Simulation summary

[PBE] tetragonal ZnMg3O4 (space group P4/mmm, #123), -2.4% [001] uniaxial strain: a = 3.045 Å, length of lattice vector c = 8.333 Å, theoretical density = 4.349 g/cc, average nearest-neighbor distance ⟨dNN⟩ = 2.076 Å, shortest O–neighbor distance in the first coordination shell = 2.059 Å, distance from O to its farthest first-shell neighbor = 2.153 Å
[r²SCAN] monoclinic Al2Ga2SiO8 (space group C2/m, #12): a = 12.13 Å, b = 2.906 Å, length of lattice vector c = 9.174 Å, theoretical density = 4.428 g/cc, average nearest-neighbor distance ⟨dNN⟩ = 1.772 Å, β (conventional cell) = 125.8 °
[PBE] tetragonal WIn2O6 (space group P4_2/mnm, #136), +2% equibiaxial strain in (001): a = 4.975 Å, length of lattice vector c = 9.528 Å, theoretical density = 7.176 g/cc, average nearest-neighbor distance ⟨dNN⟩ = 1.999 Å, shortest W–neighbor distance in the first coordination shell = 1.931 Å, distance from W to its farthest first-shell neighbor = 1.978 Å
[PBEsol] orthorhombic Bi2AlIn (space group Amm2, #38): a = 5.411 Å, b = 6.041 Å, length of lattice vector c = 6.659 Å, theoretical density = 8.541 g/cc, average nearest-neighbor distance ⟨dNN⟩ = 3.033 Å
[PBE+D3(BJ)] monoclinic Sn4S5Se3 (space group Cm, #8), -1.5% [010] uniaxial strain: a = 24.52 Å, b = 3.678 Å, length of lattice vector c = 6.482 Å, theoretical density = 5.132 g/cc, average nearest-neighbor distance ⟨dNN⟩ = 2.614 Å, shortest Sn–neighbor distance in the first coordination shell = 2.585 Å
[PBE] tetragonal CoNa5SO2 (space group P4/mmm, #123), -0.5% equibiaxial strain in (001): a = 4.606 Å, length of lattice vector c = 8.047 Å, theoretical density = 2.314 g/cc, average nearest-neighbor distance ⟨dNN⟩ = 2.206 Å, shortest Na–neighbor distance in the first coordination shell = 2.274 Å, distance from Na to its farthest first-shell neighbor = 2.318 Å; vs measured: unstrained CoNa5SO2 (P4/mmm): a = 4.598, c = 8.056 Å (diffraction)
[PBE] monoclinic PtPdGeSi (space group Pm, #6), -4.5% equibiaxial strain in (100): a = 6.039 Å, b = 3.475 Å, length of lattice vector c = 5.875 Å, theoretical density = 10.83 g/cc, average nearest-neighbor distance ⟨dNN⟩ = 2.462 Å, shortest Si–neighbor distance in the first coordination shell = 2.434 Å
[PBE] Cu2NiO3 (space group P42/mmc), +2.4% uniaxial strain along [110]: a = 2.915 Å, length of lattice vector c = 15.43 Å, theoretical density = 5.928 g/cc, average nearest-neighbor distance ⟨dNN⟩ = 1.931 Å, shortest Ni–neighbor distance in the first coordination shell = 1.903 Å, distance from Ni to its farthest first-shell neighbor = 1.903 Å
[PBE] orthorhombic HfAl2PbO6 (space group Imm2, #44), -3% equibiaxial strain in (010): a = 5.286 Å, b = 7.788 Å, length of lattice vector c = 5.128 Å, theoretical density = 8.428 g/cc, average nearest-neighbor distance ⟨dNN⟩ = 1.956 Å, shortest O–neighbor distance in the first coordination shell = 1.884 Å
[PBEsol] orthorhombic Ti2CaBaO6 (space group Pmm2, #25): a = 3.893 Å, b = 7.774 Å, length of lattice vector c = 4.037 Å, theoretical density = 5.016 g/cc, average nearest-neighbor distance ⟨dNN⟩ = 2.032 Å
[PBE+U] orthorhombic SnNi2Li2O6 (space group Cmce, #64): a = 8.825 Å, b = 5.319 Å, length of lattice vector c = 10.08 Å
[r²SCAN] trigonal MoTaN2 (space group P3m1, #156), +1% [0001] uniaxial strain: a = 2.882 Å, length of lattice vector c = 11.65 Å, theoretical density = 12.09 g/cc, average nearest-neighbor distance ⟨dNN⟩ = 2.190 Å, shortest Mo–neighbor distance in the first coordination shell = 2.145 Å, distance from Mo to its farthest first-shell neighbor = 2.250 Å
[PBE+D3(BJ)] orthorhombic MoWTe4 (space group Pmn2_1, #31): a = 3.484 Å, b = 6.295 Å, length of lattice vector c = 13.39 Å, theoretical density = 8.934 g/cc, average nearest-neighbor distance ⟨dNN⟩ = 2.737 Å
[PBE+D3(BJ)] InGa3Se2S2 (space group P3m1), at 1 GPa: a = 3.731 Å, length of lattice vector c = 15.63 Å, theoretical density = 4.812 g/cc, average nearest-neighbor distance ⟨dNN⟩ = 2.452 Å, shortest Se–neighbor distance in the first coordination shell = 2.463 Å, distance from Se to its farthest first-shell neighbor = 2.465 Å
[r²SCAN] cubic AgMo (space group Pm-3m, #221): a = 3.200 Å, theoretical density = 10.33 g/cc, average nearest-neighbor distance ⟨dNN⟩ = 2.771 Å
[PBEsol] cubic K2SnCl6 (space group Fm-3m): a = 9.920 Å, theoretical density = 2.787 g/cc, average nearest-neighbor distance ⟨dNN⟩ = 2.675 Å; vs measured: a = 9.988 Å, density 2.71 g/cm³ (cubic)
[PBE] tetragonal NbTa3S10 (space group P4mm, #99), 2 GPa: a = 6.493 Å, length of lattice vector c = 11.00 Å, theoretical density = 3.425 g/cc, average nearest-neighbor distance ⟨dNN⟩ = 2.307 Å, shortest S–neighbor distance in the first coordination shell = 2.248 Å, distance from S to its farthest first-shell neighbor = 2.353 Å
[PBE] Fe3Co2Ni (space group Cmmm), +2% biaxial strain in the (001) plane: a = 3.973 Å, b = 11.93 Å, length of lattice vector c = 2.917 Å, theoretical density = 8.263 g/cc, average nearest-neighbor distance ⟨dNN⟩ = 2.457 Å, shortest Ni–neighbor distance in the first coordination shell = 2.465 Å
[PBEsol] orthorhombic FeNa2O3 (space group Cmc2_1, #36): a = 10.22 Å, b = 6.484 Å, length of lattice vector c = 5.061 Å, theoretical density = 2.966 g/cc, average nearest-neighbor distance ⟨dNN⟩ = 1.928 Å
[PBE] MgRuP2 (space group R3m): a = 3.824 Å, length of lattice vector c = 19.73 Å, theoretical density = 3.735 g/cc, average nearest-neighbor distance ⟨dNN⟩ = 2.318 Å, shortest P–neighbor distance in the first coordination shell = 2.240 Å, distance from P to its farthest first-shell neighbor = 2.529 Å
[PBEsol] tetragonal Hf2SrBaO6 (space group P4/mmm, #123): a = 4.125 Å, length of lattice vector c = 8.249 Å, theoretical density = 8.020 g/cc, average nearest-neighbor distance ⟨dNN⟩ = 2.224 Å, shortest Ba–neighbor distance in the first coordination shell = 2.917 Å, distance from Ba to its farthest first-shell neighbor = 2.956 Å
[PBE] orthorhombic MnAuSr2Ge2 (space group Pnma, #62): a = 7.099 Å, b = 4.549 Å, length of lattice vector c = 17.45 Å
[PBEsol] PbSnPCl (space group R3m): a = 4.125 Å, length of lattice vector c = 21.22 Å, theoretical density = 6.250 g/cc, average nearest-neighbor distance ⟨dNN⟩ = 2.875 Å
[PBE+D3(BJ)] orthorhombic VMo3S8 (space group Imm2, #44), +1% [001] uniaxial strain: a = 3.140 Å, b = 23.69 Å, length of lattice vector c = 5.511 Å, theoretical density = 4.824 g/cc, average nearest-neighbor distance ⟨dNN⟩ = 2.375 Å, shortest S–neighbor distance in the first coordination shell = 2.338 Å